{"formula": "orthorhombic IrRuO4", "sg": "Cmmm, No. 65", "xc": "LDA", "N(E) within ~0.2 eV of EF [states/eV per atom]": 0.461}
{"formula": "frankdicksonite (BaF2)", "case": "K replacing Ba, 1 out of 8", "expt.": "undoped BaF2 (Fm-3m): band gap 10.5 eV", "xc": "r2SCAN", "calculated largest energy gap near the Fermi level [eV]": 7.476, "calculated gap between the highest occupied and lowest unoccupied levels [eV]": 0.000}
{"formula": "C15 HfW2", "sg": "Fd-3m", "case": "Re substituting for W, 1 in 16", "xc": "PBEsol", "N(E) within ~0.4 eV of EF [states/eV per atom]": 0.441}
{"formula": "rhombohedral BiSbSe3", "sg": "R3m, No. 160", "case": "free-standing 2D crystal, 1L nanosheet", "xc": "LDA", "remark": "doubtful: it includes the strain energy of another functional's geometry", "formation energy per atom [eV per atom]": -0.25}
{"formula": "α-cristobalite SiO2", "sg": "P41212", "case": "(100) surface, 10.2 Å film", "expt.": "SiO2 (amorphous): ionisation energy 9.4 eV", "xc": "PBE", "ionization potential (IP) [eV]": 7.20}
{"formula": "ordered Bi2Te2.5S0.5", "case": "free-standing 2D crystal", "xc": "PET-MAD-S 1.6+D3(BJ) (machine-learned potential)", "mixing enthalpy ΔH_mix with respect to Bi2Te3 and Bi2S3 in the same 2D structure [meV per atom]": 17.95}
{"formula": "B1 ZnO", "expt.": "ZnO (P63mc): band gap 3.4 eV", "xc": "r2SCAN", "calculated smallest valence-to-conduction band gap at the same k-point [eV]": 2.986}
{"formula": "alpha-CsHF2 (100) surface", "sg": "I4/mcm, No. 140", "case": "12.2 Å slab", "xc": "LDA", "remark": "doubtful: it includes the strain energy of another functional's geometry", "surface energy σ [J/m^2]": 0.29}
{"formula": "hexagonal ScInO3", "sg": "P63/mmc, No. 194", "xc": "PBE", "cell volume per atom [Å^3/atom]": 13.2}
{"formula": "monoclinic Al3Ga2P2As3", "sg": "Cm, No. 8", "case": "S replacing P (next to 3 Al and 1 Ga), 25% S doping", "xc": "PBE", "a-axis length [angstrom]": 20.91, "b-axis length [angstrom]": 3.976, "cell parameter along the c axis [angstrom]": 5.648, "mean dopant–neighbour distance over the 4 closest atoms [angstrom]": 2.477, "volumetric strain based on volume per atom [%]": 0.752}
{"formula": "rhombohedral ZnSnSSe", "sg": "R3m, No. 160", "case": "free-standing 2D crystal, N = 2 layers", "xc": "MS2", "remark": "doubtful", "electron affinity (EA) [eV]": 3.98}
{"formula": "tetragonal VTaN", "sg": "P4/nmm, No. 129", "xc": "PBE", "lowest Γ-point phonon frequency excluding acoustic modes (imaginary reported as negative) [cm-1]": 105.8}
{"formula": "orthorhombic SnGeSeTe", "sg": "Pmc21, No. 26", "case": "free-standing 2D crystal, N = 2 layers", "xc": "rev-vdW-DF2", "remark": "doubtful", "ionization potential (IP) [eV]": 4.43}
{"formula": "tetragonal TiYGe (100) surface", "sg": "P4/nmm, No. 129", "case": "4.0 Å slab", "xc": "r2SCAN", "N(E) within ~0.2 eV of EF [states/eV per atom]": 1.676}
{"formula": "tetragonal SrCsBrCl2", "sg": "P4mm, No. 99", "xc": "PET-MAD-S 1.6 (machine-learned potential)", "incompressibility [GPa]": 17}
{"formula": "cubic PtNa2H6", "sg": "Fm-3m, No. 225", "case": "Pb replacing Na, 1 out of 8", "xc": "PBEsol", "remark": "doubtful", "total spin magnetic moment of the cell [μB]": 0.333, "maximum site-projected spin moment [μB]": 0.014}
{"formula": "rhombohedral Pt4Os", "sg": "R-3m, No. 166", "case": "neutral Pt vacancy defect (next to 12 Pt), simulation box of 35 atoms", "xc": "PBEsol", "N(E) within ~0.4 eV of EF [states/eV per atom]": 1.127}
{"formula": "Cu3BrI2", "sg": "Imm2", "xc": "PBE", "remark": "doubtful", "static εr": 9.6}
{"formula": "cubic PtK2Br6 (111) surface", "sg": "Fm-3m, No. 225", "case": "12.2 Å slab", "xc": "PBE", "surface energy σ [J/m^2]": 0.05}
{"formula": "tetragonal Na4H3F (110) surface", "sg": "P4/mmm, No. 123", "case": "9.6 Å slab", "xc": "PBE", "height difference between the highest and lowest nuclei in the film [angstrom]": 7.298, "minimum interatomic distance [angstrom]": 2.336}
{"formula": "triclinic InAlAg2Cl8", "sg": "P-1, No. 2", "xc": "PBE+D3(BJ)", "G_VRH [GPa]": 8.62, "VRH-averaged elastic modulus E [GPa]": 22.56, "Γ-point frequency of the computational cell's topmost phonon branch [cm-1]": 394.8, "mixing enthalpy with respect to C2/m AgAlCl4 and C2/m AgInCl4 [meV per atom]": 1.629, "isotropic Poisson ratio (VRH)": 0.308}
{"formula": "monoclinic SnSiGe (010) surface", "sg": "Cm, No. 8", "case": "4.2 Å layer with hydrogen surface passivation", "xc": "PBE", "excess energy per unit surface area vs. the bulk and free H2 molecules [J/m^2]": 0.263}
{"formula": "Ga2AlAs3", "sg": "Imm2", "xc": "PBEsol", "calculated smallest valence-to-conduction band gap at the same k-point [eV]": 0.862}
{"formula": "tetragonal Al2NiCo", "sg": "P4/mmm, No. 123", "xc": "WC", "remark": "doubtful: it includes the strain energy of another functional's geometry", "formation energy per atom [eV per atom]": -0.60}
{"formula": "α-GeTe (11-20) surface", "case": "8.3 Å slab", "expt.": "GeTe (R3m): electron affinity 4.2 eV (2e+20 carriers per cm³, from Al-Al2O3-GeTe junction, tunnelling)", "xc": "PBEsol", "electron affinity (EA) [eV]": 4.10}
{"formula": "Y2O3", "case": "film, in (0001) orientation,, about 10 Å thick, with aluminum in place of the outermost yttrium", "xc": "PBEsol", "calculated smallest valence-to-conduction band gap at the same k-point [eV]": 4.114}
{"formula": "Li3BN2", "sg": "I41/amd", "xc": "PBEsol", "calculated largest energy gap near the Fermi level [eV]": 3.238, "calculated gap between the highest occupied and lowest unoccupied levels [eV]": 3.238}
{"formula": "trigonal NbScS2Se2", "sg": "P3m1, No. 156", "case": "neutral S self-interstitial, simulation box of 24 atoms", "xc": "PBE+D3(BJ)", "maximum displacement of a host atom from its unrelaxed position [angstrom]": 1.171}
{"formula": "cubic CuNiSi", "sg": "F-43m, No. 216", "case": "neutral Cu vacancy defect, simulation box of 24 atoms", "xc": "PBEsol", "average outward displacement of the defect's nearest neighbors [angstrom]": -0.679, "maximum displacement of a host atom from its unrelaxed position [angstrom]": 0.950}
{"formula": "hexagonal VN", "sg": "P63/mmc, No. 194", "case": "S replacing N, 25% S doping", "xc": "r2SCAN", "a-axis length [angstrom]": 2.843, "cell parameter along the c axis [angstrom]": 5.528, "mean dopant–neighbour distance over the 6 closest atoms [angstrom]": 2.344, "volumetric strain based on volume per atom [%]": 12.20}
{"formula": "rhombohedral ordered Sc0.5Al0.5N", "sg": "R-3m, No. 166", "case": "neutral interstitial H, 28-site supercell, all Δμ = 0 relative to the elemental phases", "xc": "SevenNet-0 (machine-learned potential)", "formation energy E_f [eV]": 1.62}
{"formula": "tetragonal ScYN2 (100) surface", "sg": "P4/nmm, No. 129", "case": "10.1 Å slab", "xc": "HSE06", "calculated smallest valence-to-conduction band gap at the same k-point [eV]": 1.563}